{"compound": "As2 Pt1", "system": "slab cut parallel to the (001) plane, about 11 Å thick", "method": "DFT (LDA)", "computed bandgap energy [eV]": 0.00}
{"compound": "Na1 Sb1 Se1 Te1", "space_group": "No. 31", "system": "two-dimensional crystal, 1 layer", "method": "SevenNet-0+D3(BJ) (machine-learned potential)", "ΔH_f [eV atom⁻¹]": -0.48}
{"compound": "Pd1 Si2 Ti1", "space_group": "No. 11", "method": "DFT-PBEsol", "remark": "doubtful: the average over energy may be far from the value at the Fermi level itself, and can even change the other way", "average DOS within approximately ±0.4 eV of the Fermi level [states/eV per atom]": 0.415}
{"compound": "MoRu", "space_group": "P-6m2", "method": "DFT-r2SCAN", "lattice parameter a [angstrom]": 2.753, "length of lattice vector c [angstrom]": 4.427}
{"compound": "A15 Cr3Si", "system": "As at the Si position (As_Si), 1 in 8", "method": "r2SCAN+rVV10", "substitution energy E_sub [eV]": 0.91}
{"compound": "Ba1 C1 I1 N1 S1", "space_group": "No. 11", "method": "GLLB-SC", "electron band mass [m_0]": 1.25}
{"compound": "Al4 As5 Ga2 P1", "space_group": "No. 156", "system": "Be at the Al position (Be_Al) (site 1 of 4), 6.25% Be", "method": "DFT-PBEsol", "lattice parameter a [angstrom]": 3.972, "length of lattice vector c [angstrom]": 19.45, "mean dopant-site bond length (CN = 4) [angstrom]": 2.275, "atomic volume change ΔΩ/Ω_0 [%]": -1.233}
{"compound": "Li4SSe", "space_group": "R-3m", "method": "PET-OMat-S (machine-learned potential)", "second-order elastic constant C44 [GPa]": 27.19, "Poisson's ratio (Voigt–Reuss–Hill average)": 0.208, "polycrystalline longitudinal sound velocity [km/s]": 5.686, "v_t (polycrystal) [km/s]": 3.451, "θ_D from the mean sound velocity [K]": 444.4}
{"compound": "O4 Ru1 W1", "space_group": "No. 113", "system": "(001) surface, 17.0 Å film", "method": "DFT-PBEsol", "electron affinity [eV]": 5.22}
{"compound": "Pb5 S2 Se2 Te1", "space_group": "No. 166", "system": "(11-20) surface, 8.6 Å film", "method": "HSE03", "computed direct band gap [eV]": 1.536}
{"compound": "In1 Li1 Se2", "space_group": "No. 33", "system": "(010) surface, 17.1 Å film", "method": "DFT-PBE", "computed direct band gap [eV]": 1.728, "lab value": "bulk In1 Li1 Se2 (orthorhombic, Pna21): band gap 2.86 eV (direct)"}
{"compound": "Al1 Ga1 O3", "space_group": "No. 148", "system": "(0001) surface, 17.9 Å film", "method": "DFT-PBE", "IP [eV]": 6.52}
{"compound": "Al", "space_group": "No. 225", "system": "neutral single vacancy (V_Al), 27-atom cell, from the pure elements", "method": "MEAM (force field)", "formation energy [eV]": 0.69, "lab value": "Al (fcc, Fm-3m): vacancy formation energy 0.66 eV (quenching)"}
{"compound": "Ni2GeSi", "system": "(010) film, about 12 Å thick (on the ordered crystal's own axes), with Sn for the outermost Ge", "method": "DFT-r2SCAN", "average DOS within approximately ±0.2 eV of the Fermi level [states/eV per atom]": 0.411}
{"compound": "Ag1 C1 Cd2 Cl1", "space_group": "No. 6", "method": "HSE06@PBE", "computed max. energy gap near E_F [eV]": 1.711, "computed occupied-unoccupied gap [eV]": 1.711}
{"compound": "GeSi15", "space_group": "P3m1", "system": "neutral Si interstitial, 48-atom cell", "method": "DFT-HSE06", "computed occupied-unoccupied gap [eV]": 0.000}
{"compound": "InGaAl2O6", "space_group": "R3", "method": "DFT-PBE", "ΔH_mix relative to InAlO3 (R32) and GaAlO3 (R32) [meV atom⁻¹]": 4.721}
{"compound": "B27 TiSi", "system": "(001) surface, 7.5 Å film", "method": "DFT-PBE", "E_vac − E_F [eV]": 4.06}
{"compound": "Al3 Cu2", "space_group": "No. 166", "system": "(10-11) surface, 4.9 Å film", "method": "EAM (force field)", "γ_surf [J/m^2]": 1.34}
{"compound": "S4 Se3 Sn2 Te1 Zr2", "system": "two-dimensional crystal", "method": "DFT-PBEsol", "enthalpy of mixing from the two-dimensional end members ZrSnS2Se2 and ZrSnS2Te2 of the same structure type [meV atom⁻¹]": 1.255}
{"compound": "Au1 Cu1 Ti2", "space_group": "No. 99", "system": "(110) surface, 9.0 Å film", "method": "DFT-PBEsol", "computed bandgap energy [eV]": 0.00}
{"compound": "Cl1 Mg2 P1", "space_group": "No. 156", "system": "(11-20) surface, 7.9 Å film", "method": "TPSS", "IP [eV]": 5.00}
{"compound": "P2 W1", "space_group": "No. 36", "method": "DFT-r2SCAN", "mean atomic volume [Å³ per atom]": 14.8, "lab value": "volume 14.64 Å³/atom (diffraction)"}
{"compound": "Cd1 Mg3 O6 Zn2", "space_group": "No. 8", "system": "neutral Cd antisite on the Zn site (Cd_Zn) (site 1 of 2), 36-atom cell", "method": "DFT-PBE", "avg. 1NN radial relaxation around the defect (+ outward, − inward) [angstrom]": 0.178, "maximum atomic displacement in the host lattice [angstrom]": 0.203}